crystal; space group; system; functional; calculated band gap [eV]; expt.
cubic trimagnesium diphosphide; -; -; HSE; 2.24; band gap = 1.6 eV (approximate value)
cubic perovskite PbSnO3; Pm-3m; on the lattice of CaSnO3; HSE06@PBE; 3.42; unstrained PbSnO3 (Fd-3m): band gap = 2.8 eV (powder, UV-vis diffuse reflectance)
h-boron nitride; -; +1.5% biaxial strain in the (0001) plane; LDA; 3.29; unstrained BN (hexagonal, P63/mmc): band gap = 6.4 eV (approximate)
zinc-blende indium(III) phosphide; -; +3.6% shear strain between [110] and [001]; GW (G0W0@PBE); 1.06; unstrained InP (zincblende, F-43m): band gap = 1.42 eV (0 K)